Simulation summary

[HSE06 hybrid DFT] Mg2SSe (I-42d), -2% biaxial strain in the (001) plane: calculated minimum direct energy gap = 4.072 eV
[PBE0+SOC] gallium nitride (R3m), at the lattice parameters of AlN: calculated minimum direct energy gap = 4.424 eV [lab value: unstrained GaN (wurtzite, P63mc): band gap 3.39 eV (298 K)]
[HSE06 hybrid DFT] alpha-zinc diphosphide, biaxial ε∥ = +2%, (001) plane: calculated minimum direct energy gap = 2.121 eV [lab value: unstrained ZnP2 (P43212): smallest direct gap 2.46 eV (at an unstated temperature)]
[revTPSS] Ca₂PbI₆ (C2/m): calculated minimum direct energy gap = 3.255 eV
[DFT (PBEsol)] Ba₂BN₂Br (R3̄m): calculated minimum direct energy gap = 2.980 eV
[vdW-DF2] chalcopyrite magnesium silicon nitride (I4̄2d), biaxial ε∥ = +2%, (001) plane: calculated minimum direct energy gap = 4.053 eV [lab value: MgSiN2 (Pna21): smallest direct gap 6.35 eV (film, optical transmittance)]
[DFT (PBEsol)] K₂S₂O₅ (P2₁/m), biaxial ε∥ = -2.25%, (001) plane: calculated minimum direct energy gap = 3.444 eV
[GW (G0W0@r2SCAN)] spinel zirconium(IV) nitride: calculated minimum direct energy gap = 1.435 eV [lab value: Zr3N4 (cubic Th3P4 type, I-43d): band gap 1.6 eV (direct; spectroscopy combined with theory, soft X-ray spectroscopy)]
[HSEsol] Ga₅AlN₆ (P31m): calculated minimum direct energy gap = 3.563 eV
[r2SCAN-L] aluminum monoselenide (C2/m): calculated minimum direct energy gap = 2.434 eV
[HSE06 hybrid DFT] chalcopyrite copper gallium telluride, ε = +1.5% along [001], all other strain components zero: calculated minimum direct energy gap = 1.269 eV, energy relative to the unstrained structure = 1.469 meV/atom, σ (uniaxial, tension positive) = 1.119 GPa [lab value: unstrained CuGaTe2 (chalcopyrite, I-42d): band gap 1.18 eV]
[EV93] Zn₈S₃Se₅ (R3m): calculated minimum direct energy gap = 2.060 eV